Simulation summary

Within r2SCAN+rVV10, ScTi (Pbcm, No. 57) (non-spin-polarized) is found to have a theoretical band gap of 0.00 eV. Within r2SCAN meta-GGA, As₃KSi₃ (Pbam, No. 55) is found to have a theoretical band gap of 1.70 eV. Mg2GeSe4 (I-42m) was studied in r2SCAN+rVV10, where its theoretical band gap equals 2.37 eV. Experiment gives Mg2GeSe4 (orthorhombic, Pnma) a band gap of 2.02 eV (single crystal). Within r2SCAN meta-GGA, HfSbZr₂ (I-4, No. 82) is found to have a theoretical band gap of 0.00 eV. pyrochlore neodymium zirconium oxide was studied in HSE06 hybrid DFT (remark: 4f levels left out), where its theoretical band gap equals 5.13 eV. Within r2SCAN meta-GGA, Au₅GaMg (P4/mmm, No. 123) is found to have a theoretical band gap of 0.00 eV. Within r2SCAN+D4, Hf₃S₂ (I4/mmm, No. 139) is found to have a theoretical band gap of 0.00 eV. In₃₁IrSb₃₂ (P-43m, No. 215) was studied in r2SCAN+rVV10, where its theoretical band gap equals 0.00 eV. Be₄CdTe₅ (I-4, No. 82) was studied in DD-r2SCANH with spin-orbit coupling, where its theoretical band gap equals 2.91 eV. Within r2SCAN meta-GGA, Nb₃Se₆Tl₂ (R32, No. 155) is found to have a theoretical band gap of 0.00 eV. Within r2SCAN meta-GGA, B19 PdTi is found to have a theoretical band gap of 0.00 eV. Bi₁₅PdS₄₈Sc₁₆ (P1, No. 1) was studied in HSE06 hybrid DFT, where its theoretical band gap equals 1.15 eV. Within HSE06 hybrid DFT, Ba2YNbO6 (Fm-3m) is found to have a theoretical band gap of 4.50 eV. When it is measured, the band gap is 3.8 eV (powder, diffuse reflectance). Within r2SCAN meta-GGA, Bi₃Li₃Mg₅Pb (R3m, No. 160) is found to have a theoretical band gap of 0.64 eV. BiInS2 (P21/m) was studied in r2SCANh, where its theoretical band gap equals 0.42 eV. Cs₂GeI₄ (I4/mmm, No. 139) was studied in HSE06+D3, where its theoretical band gap equals 1.23 eV.